First-principles data

HSE06 run on SbAsS3 in P21/c, no. 14 finished: calculated band gap = 2.46 eV; vs measured: SbAsS3 (amorphous): optical gap 1.93 eV (film, 298 K, indirect allowed Tauc fit, as-prepared, optical transmission)
HSE06 run on LaAs2P3 in P21/m, no. 11 finished: calculated band gap = 0.09 eV
r²SCAN run on LaNiPb3 in Cmmm, no. 65 finished: calculated band gap = 0.00 eV
HSE06 run on K3Dy(AsO4)2 in P-3m1, no. 164 (remark: 4f levels left out) finished: calculated band gap = 5.76 eV
DD-r2SCANH run on Be2SiO4 in I-42d, no. 122 finished: calculated band gap = 10.21 eV; vs measured: Be2SiO4 (R-3): band gap 8.5 eV (single crystal, 300 K, estimate from VUV reflection and luminescence excitation spectra)
DD-RSH-CAM with spin-orbit coupling run on AgTeO3 in R-3, no. 148 finished: calculated band gap = 1.48 eV
HSE06 run on Ca3TeSeS in P3m1, no. 156 finished: calculated band gap = 2.16 eV
r²SCAN run on Rb2Si3O7 in P63/mmc, no. 194 finished: calculated band gap = 5.47 eV
r²SCAN run on KZr3P2S2 in R-3m finished: calculated band gap = 0.00 eV
G0W0 with spin-orbit coupling run on TlGa2N3 in Cmc21, no. 36 finished: calculated band gap = 1.28 eV
r²SCAN run on NaB6 in Pm-3m, no. 221 finished: calculated band gap = 0.00 eV
r2SCAN+rVV10 run on Dy2CdO2(BH4)2Br2 in P-3, no. 147 (remark: 4f levels left out) finished: calculated band gap = 3.96 eV